Calculated properties

According to DFT-LDA, tetragonal YTaO4 (P-4m2, No. 115) has a V/N of 11 A^3/atom. Measurements on YTaO4 (P2/c) find a volume of 12.25 Å³/atom (diffraction).